We ran SevenNet-0 (machine-learned potential) on MnFe6Ge [P-6m2] and found that its volume per atom is 11.4 Å³/atom.

When Al₅Pt₂Ti [I4/mmm] is calculated with r²SCAN, the volume per atom is 15.1 Å³/atom.

Measurements on SrSnO3 (Pnma) at ambient pressure find a volume of 13.13 Å³/atom (diffraction). We ran rigid-ion Morse (force field) on strontium stannate [Imma] (under 5 GPa pressure) and found that its volume per atom is 13.0 Å³/atom.

When Al₄As₄SZn [R3m] ((0001) biaxial strain, ε = -3.6%) is calculated with HSE, the volume per atom is 21.2 Å³/atom.

When MgSSeZn [R3m] is calculated with HSE, the volume per atom is 22.9 Å³/atom.

When CoFePdPt [Pmmm] is calculated with EAM (force field), the volume per atom is 13.0 Å³/atom.

When MoSi2-type AlCr₂ is calculated with PET-OMat-S (machine-learned potential), the volume per atom is 12.8 Å³/atom.

When K₂O₆TaZr [Fm3̄m] ((001) biaxial strain, ε = +2.25%) is calculated with GGA-PBEsol, the volume per atom is 14.1 Å³/atom.

We ran PET-OMat-S (machine-learned potential) on Cr2PdCu [P4/mmm] and found that its volume per atom is 12.6 Å³/atom.

We ran GGA-PBEsol on N₅NbZr₅ [C2/m] and found that its volume per atom is 12.6 Å³/atom.

We ran WC on BaLaKS3 [Cmcm] (remark: doubtful: the cell's symmetry or starting geometry may have kept it from a lower structure) and found that its volume per atom is 54.8 Å³/atom.

When γ-N₃Nb₄ [I4/mmm] is calculated with GGA-PBEsol, the volume per atom is 11.6 Å³/atom.

When Ag₂GeHgSe₂Te₂ [P1] (P1 configuration, 50% heteroatomic pairs) is calculated with GGA-PBEsol, the volume per atom is 28.9 Å³/atom.

When La₂P₂SSc₄ [Cm] is calculated with GGA-PBEsol, the volume per atom is 22.1 Å³/atom.

We ran GGA-PBEsol on In₃Ti₅ [P6₃/mcm] and found that its volume per atom is 18.5 Å³/atom.

We ran GGA-PBEsol on Co₃FeNi₆Pd₄ [Pm] and found that its volume per atom is 11.9 Å³/atom.

We ran GGA-PBEsol on AgAu₂Pb₂Pd₃ [Amm2] and found that its volume per atom is 17.9 Å³/atom.

When AsGa₃In₃NP₄ [P1] ((010) biaxial strain, ε = +0.75%) is calculated with GGA-PBEsol, the volume per atom is 21.4 Å³/atom.

When InPt₂ [P6₃/mmc] (under 15 GPa pressure) is calculated with GGA-PBEsol, the volume per atom is 15.6 Å³/atom.

When O₄TiV [I4₁md] is calculated with MACE-MPA-0 (machine-learned potential), the volume per atom is 10.5 Å³/atom.

We ran GGA-PBEsol on Co₇Ni₅ [Pmm2] and found that its volume per atom is 10.4 Å³/atom.

When Ba₂O₆RuSr [I4/m] is calculated with MACE-MPA-0 (machine-learned potential), the volume per atom is 16.1 Å³/atom.

When CaGeO₆Se [P312] is calculated with r²SCAN, the volume per atom is 11.7 Å³/atom.

We ran MACE-MPA-0 (machine-learned potential) on In₅Y₃ [Cmmm] and found that its volume per atom is 26.3 Å³/atom.